Simulation summary

[HSE06 on r2SCAN geometries] hexagonal GaN [P6₃mc], Si_Ga at a c-type screw threading dislocation, b = [0001], line direction [0001], lowest-energy core found, one defect every 10.4 Å along the line (remark: not checked against measurements): stable q (core site, EF − EV = Eg/2) = 1 e, stable q (bulk site, EF − EV = Eg/2) = 1 e, core-site defect level (+1/-1) above bulk Ev = 2.64 eV
[HSE06 on r2SCAN geometries] amorphous InGaZnO_x (In/Ga/Zn molar ratio 4/2/3), In atom (neighbours O at 2.14, 2.15, 2.16, 2.17, 2.21 and 2.27 Å; nearest metal Zn at 3.20 Å; 4.55 Å from the defect) at an O vacancy (charge +1; the missing O was bonded to 2 In and 2 Zn; nearest metals In at 1.9 Å, Zn at 2.2 Å, In at 2.3 Å, Zn at 2.6 Å and In at 3.4 Å) (remark: not checked against measurements; a learned potential made the glass; this method's Ga and In couplings were 30 to 70% too small in two measured radicals; the isotropic part lacks core polarization; this form is never the stable one in HSE06): isotropic ¹¹⁵In HFCC = 38.2 MHz, A_min(¹¹⁵In) (hyperfine principal value of smallest magnitude) = 36.0 MHz, middle eigenvalue of the In-115 hyperfine matrix (ordered by magnitude) = 36.3 MHz, principal hyperfine parameter Aii of ¹¹⁵In (largest in magnitude) = 42.3 MHz
[HSE06 on r2SCAN+rVV10 geometries] antipolar orthorhombic (Pbca) ZrO₂ doped with 6.25 cat.% Gd, charge-compensated by oxygen vacancies on 1.56% of the O sites, coherent with the (001) plane of the polar phase at +3% biaxial strain, in its own most stable orientation, one SQS supercell (Zr₃₀Gd₂O₆₃) (remark: not checked against measurements; 4f levels left out): offset of the highest occupied level from that of the polar Pca2_1 film, aligned at the anions = -0.02 eV, conduction-band offset relative to the polar Pca21 film (anion-aligned) = -0.02 eV
[ωB97M-V//ωB97X-D3(BJ)] electron-impact fragmentation of InH₂(NH₂) gas into the positive ion InH₂⁺ and the negative ion NH₂⁻ (remark: not checked against measurements): thermochemical threshold Eth(0 K) = 9.29 eV
[r2SCAN+rVV10] bare m-HfO₂(1̄11) surface, C atom (in C2H6N; bonded to 3 H and N; C-N 1.46 Å) of reacted SiMe2(NMe2)2 (split into C4H12NSi (on Hf and O) and C2H6N (on Hf)), surface concentration Γ = 0.76 nm⁻² (remark: other products may be lower): smallest bond length d(C–H) = 1.09 angstrom, largest bond length d(C–H) = 1.10 angstrom, height above the topmost non-hydrogen atom of the adsorbate-free surface = 1.9 angstrom
[r2SCAN meta-GGA] bixbyite In₂O₃ [Ia3̄], As_{In}, at the 8a Wyckoff position with 6 O nearest neighbours, average distance 2.18 Å: net atomic charge of As from Bader analysis, defect charge state +2 = 2.76 e
[r2SCAN+rVV10//rev-vdW-DF2] Al(CH₃O)I₂* → Al(CH₃O)I* + I* on the Al-terminated Al₃Ta(110) surface (remark: the same calculation in rev-vdW-DF2 missed its lab check): barrier height from the adsorbed reactant to the transition state = 0.54 eV, apparent activation energy relative to the gas-phase reactant = -2.72 eV
[LAK on r2SCAN geometries] amorphous indium gallium oxide with an atomic In:Ga ratio of 1:2, O atom (neighbours Ga at 1.80 Å (which has 4 O), Ga at 1.88 Å (4 O), In at 2.13 Å (5 O); 1.42 Å from the defect) at an O vacancy (charge +2; the missing O was bonded to 1 In and 2 Ga; nearest metals Ga at 1.7 Å, Ga at 1.9 Å, In at 2.2 Å, In at 3.2 Å and Ga at 3.5 Å) (remark: such values missed their lab check; a learned potential made the glass): nuclear quadrupole coupling constant C_Q of ¹⁷O = 5.26 MHz, electric field gradient asymmetry parameter = 0.23
[PBEsol on r2SCAN geometries] cubic Mo [Im3̄m], Y_Mo at the unstable stacking fault along the 1/2[11̄1] slip path on (110) (remark: not checked against measurements): E_seg at the site nearest the fault plane, negative for binding = -0.646 eV
[DLPNO-CCSD(T)/CBS//B3LYP-D4 plus ωB97M-V/SMD solvation] Si–Si bond breaking by HF attack on Si(OH)₃-SiH₃ in water (cluster model for Si), no further explicit waters, etchant at 1 mol/L, an alternative to the lowest path found, dissociative path (remark: this method missed its lab check): activation free energy at 25 °C (largest rise from the reactants or any earlier minimum) = 189.7 kJ/mol
[DFT (PBEsol)] the Σ5 (670)/(9-20)[001] asymmetric tilt grain boundary in fcc Cu (remark: not checked against measurements): W_sep (work of separation) = 2.90 J/m^2
[r2SCAN-D4//ωB97X-D3(BJ)] dissociative electron attachment to gas-phase ZrCl₃(NH₂) yielding Cl⁻ and ZrCl₂(NH₂) (remark: not checked against measurements): thermochemical threshold Eth(0 K) = 1.41 eV
[HSE06 on r2SCAN geometries] amorphous InGaZnO_x (In/Ga/Zn molar ratio 3/1/2), O atom (bonded to 3 In and 1 Zn; 2.90 Å from the defect) at an O vacancy holding one H (charge -1; as H on metal; the missing O was bonded to 2 In and 2 Zn; nearest metals In at 1.3 Å, In at 1.7 Å, In at 2.8 Å, Zn at 3.8 Å and Ga at 3.8 Å) (remark: such values missed their lab check; a learned potential made the glass; metals trap two of the electrons, and in HSE06 such forms are almost never as stable as charge +1; the sign means little, as η is near 1): nuclear quadrupole coupling constant C_Q of ¹⁷O = 3.44 MHz
[HSE06-D3(BJ)//r2SCAN+rVV10] SiOCH, modeled as methylated amorphous SiO₂ with 2.8 Si-CH₃ and 1.4 OH per nm², reaction [CH3O3S]* + Ru(EtCp)2 → EtCp* + [CH3O3S]Ru(EtCp) (Ru(EtCp)2 = bis(ethylcyclopentadienyl)ruthenium) at a full inhibitor layer of methanesulfonic acid (bound by MeSO3H + OH* → CH3SO3* + H2O; 0.7 per nm²), 1.45 nm² periodic slab model (remark: not checked against measurements; a higher saddle may lie on the way; from a constrained structure, not a true saddle; one patch of a glass that a learned potential made; the slab may have a lower form): TS energy relative to separated reactants = 3.54 eV, Ea from the adsorbed state = 4.31 eV
[harmonic transition-state theory on RPBE//rev-vdW-DF2] B2* → 2 B* on the Al-terminated (110) surface of Al₃Ti (remark: the saddle has no imaginary mode on a rigid slab; a lower path, on which other bonds change too, may exist): 200 °C forward rate constant, log10(k/s⁻¹) = -10.5, 300 °C forward rate constant, log10(k/s⁻¹) = -6.3, 400 °C forward rate constant, log10(k/s⁻¹) = -3.4
[rev-vdW-DF2] α-Al₂O₃(0001) hydroxylated to 15.3 bridge-bonded OH per nm², ordered monolayer of the silanetriol C18H40O3Si (O-H* + R-Si(OH)3 → O-Si(OH)2R* + H2O, R = octadecyl), 5.11 molecules/nm², 1 per cell (remark: this kind of calculation missed its lab check; such tilts were far too large; the silanes aren't cross-linked): tilt angle of the tails relative to the surface normal = 29 deg
[unimolecular rate theory on PBE0-D3(BJ)] gaseous CH3CH(CH3)NHCCH, 10 Pa partial pressure, N₂ buffer gas at 100 Pa (remark: the same calculation in ωB97M-V missed its lab check on main-group rates; faster routes may be missing): decadic logarithm of the maximum total rate coefficient for single-step unimolecular decomposition in s⁻¹ at 100 °C = -17.2, decadic logarithm of the maximum total rate coefficient for single-step unimolecular decomposition in s⁻¹ at 200 °C = -9.3, decadic logarithm of the maximum total rate coefficient for single-step unimolecular decomposition in s⁻¹ at 300 °C = -4.2, decadic logarithm of the maximum total rate coefficient for single-step unimolecular decomposition in s⁻¹ at 400 °C = -0.7, lower bound on the temperature at which the total one-step unimolecular decomposition rate reaches 0.01 s⁻¹ = 360 °C
[HSE06 hybrid DFT] H2O/2OH defect from one additional water molecule in amorphous In-Ga-Zn-O (cation composition 3:1:1), at a site beside a void where it rests at charge 0 as a whole molecule, with O bonded to In at 2.33 Å, In at 2.59 Å, Fermi level at the conduction band minimum, against water vapour (remark: a learned potential made the glass; not checked against measurements, and a related check on crystals missed; without dispersion; one site in one model): formation energy of the defect in the 0 charge state = -0.52 eV
[RPBE//rev-vdW-DF2] rhombohedral ScBr₃ [R3̄] (remark: not checked against measurements; has imaginary modes): enthalpy of formation (from solid Sc and Br₂ gas) = -1.7 eV per atom
[r2SCAN on PBEsol geometries] Mo3Si [Pm-3n], randomly placed Mo atoms on Si sites, 12.0 per 100 lattice sites, or 48% of the Si sites: approximate percentage of the projected density of states at EF on Si atoms = 1 %, approximate percentage of the projected density of states at EF on Mo atoms = 99 %
[CCSD(T)//ωB97X-D3(BJ)] dissociative ionization of gaseous In(OH)₂ by electron impact to give In(OH) + OH⁺ + 2 e⁻ (remark: not checked against measurements): thermochemical threshold Eth(0 K) = 14.62 eV
[r2SCAN meta-GGA] amorphous gallium zinc oxide with an atomic Ga:Zn ratio of 1:1, O atom (bonded to 2 Ga and 1 Zn at 1.85 to 1.94 Å), quenched structure 1, no defects (remark: such values missed their lab check; a learned potential made the glass): nuclear quadrupole coupling constant C_Q of ¹⁷O = 4.63 MHz, electric field gradient asymmetry parameter = 0.60
[scalar-relativistic r2SCAN] isolated neutral K–Pd atom pair, lowest state found, impact parameter b = 0, vs. Ecm (remark: not checked against measurements): turning-point distance for a collision energy of 1000 eV = 0.580 angstrom, turning-point distance for a collision energy of 3000 eV = 0.3953 angstrom
[r2SCAN + T-matrix and Boltzmann transport] zinc-blende AlAs [F4̄3m], Feᵢ, charge state 0, 2 unpaired spins, defect concentration 1e20 cm⁻³ (remark: this method missed its lab check; leaves out scattering by the defect's spin or reorientation): phonon heat conductivity at a temperature of 200 K = 70.3 W/mK, phonon heat conductivity at a temperature of 400 K = 39.8 W/mK, phonon heat conductivity at a temperature of 600 K = 27.7 W/mK
[r2SCAN meta-GGA] diamond cubic Si, Co_{Si}, overall spin moment 2 μB when the defect charge is -1, 3 μB when it is -2 (remark: one charge would lose its carrier to a band; this method missed its lab check): transition level ε(1-/2-) measured from the VBM = 0.86 eV, transition level ε(1-/2-) measured down from the CBM = -0.09 eV [expt.: Si (Fd-3m): defect level below the conduction band 0.53 eV (for Co, acceptor, Co2- level)]
[r2SCAN+rVV10] isolated slab with 8 metal-atom layers built from bulk ferroelectric Pca21 Hf₀.₅Zr₀.₅O₂ in the (100) orientation, polar axis along c, alternating Hf and Zr planes, 2 H₂O adsorbed per 26 Å² surface cell on each side (remark: not checked against measurements): relative energy ΔE taking the bulk m-phase (P21/c) and isolated H₂O at 0 K as zero = 25.1 meV per cation, parent-crystal ΔE vs. bulk monoclinic (P21/c) = 38.7 meV per cation
[r2SCAN-D4//ωB97X-D3(BJ)] gas-phase dissociative electron attachment e⁻ + Si2H5(NiPr2) → SiH3SiH2NCH(CH3)2 + iPr⁻, parent molecule: (diisopropylamino)disilane (remark: not checked against measurements): thermochemical threshold Eth(0 K) = 3.39 eV
[ωB97X-D3(BJ)] gaseous ZnFBr⁻, doublet, anion of: bromofluorozinc: Zn partial atomic charge (Hirshfeld) = 0.02 e, F partial atomic charge (Hirshfeld) = -0.49 e, Br partial atomic charge (Hirshfeld) = -0.53 e, integrated spin density on the Zn atom (Hirshfeld partitioning) = 0.81, integrated spin density on the F atom (Hirshfeld partitioning) = 0.07, integrated spin density on the Br atom (Hirshfeld partitioning) = 0.12
[LAK] NaPb3 [Pm-3m], r2SCAN structure: ⟨vF⟩ = 10.8 ×10⁵ m/s
[r2SCAN on r2SCAN+rVV10 geometries] CoSi₂(111) without adsorbates, its outer trilayer consisting of one Co plane between two Si planes, surface Co atom (bonded to 7 Si, and to Si of the adsorbate; 0.6 Å below the adsorbate-free surface's top heavy atom) beside intact adsorbed Si(OEt)4, surface concentration Γ = 0.91 nm⁻²: Co Bader charge (ground state) = -1.32 e, Q_Bader of Co (final state, incl. core-hole charge) = -1.02 e
[r2SCAN meta-GGA] tetragonal Pb₂Mg₂Ba [P4/nmm]: a-axis length = 4.992 angstrom, c lattice constant = 12.279 angstrom [expt.: a = 5, c = 12.11 Å (diffraction)]
[r2SCAN-D4//ωB97X-D3(BJ)] gaseous GeOI, name: iodooxogermanium (remark: not checked against measurements; probably a little low, as the bonds to iodine come out too short): vertical electron affinity = 2.87 eV, VDE (anion) = 3.51 eV